First-principles data

When MgNa₂S₄Si [I4̄2m, No. 121] is calculated with HSE, the calculated bandgap energy is 4.32 eV.

When Ca5Mg4V6O24 [I4122] is calculated with HSE, the calculated bandgap energy is 4.92 eV. In the lab, Ca5Mg4V6O24 (Ia-3d) shows an optical gap of 2.59 eV (powder, undoped, UV-vis diffuse reflectance).

We ran HSE on F₄Lu₂O [P4₂/m, No. 84] and found that its calculated bandgap energy is 6.86 eV.

When Ca₂N₂Zn [I4/mmm, No. 139] is calculated with HSE, the calculated bandgap energy is 1.65 eV. In the lab, it shows a band gap of 1.6 eV (crystalline Ca2N2Zn, powder).

When AlN₂Ta [P6₃/mmc, No. 194] is calculated with HSE, the calculated bandgap energy is 1.65 eV.

We ran LDA on C₃Cr₄Ga₂Ge₂V [R3m, No. 160] and found that its calculated bandgap energy is 0.00 eV.

We ran r2SCAN+D4 on AuHg₂ [Cmcm, No. 63] and found that its calculated bandgap energy is 0.00 eV.

We ran r2SCAN+rVV10 on C₃Sb₂Ta₄ [P3̄m1, No. 164] and found that its calculated bandgap energy is 0.00 eV.

We ran HSE on Al₆As₁₁In₆Sb [P1, No. 1] and found that its calculated bandgap energy is 1.47 eV.

When As₃KO₁₂Th₂ [C2/c, No. 15] is calculated with r²SCAN, the calculated bandgap energy is 4.99 eV.

When Ag7MnTiV7O8F32 [P1] is calculated with HSEsol, the calculated bandgap energy is 2.89 eV.

When wurtzite zinc monoselenide [P6₃mc, No. 186] is calculated with r2SCAN+rVV10, the calculated bandgap energy is 1.90 eV. Measurements on ZnSe (P63mc) find a band gap of 2.8 eV (wurtzite).

When BiCs₃O [Cm, No. 8] is calculated with G0W0 with spin-orbit coupling, the calculated bandgap energy is 1.41 eV.

When TlDy4In3Se8 [R-3m] is calculated with HSE (remark: 4f levels left out), the calculated bandgap energy is 1.22 eV.

We ran HSE on HfO₁₂V₄ [R3c, No. 161] and found that its calculated bandgap energy is 3.36 eV.

We ran r²SCAN on ThSiS4 [I-42d] and found that its calculated bandgap energy is 2.44 eV.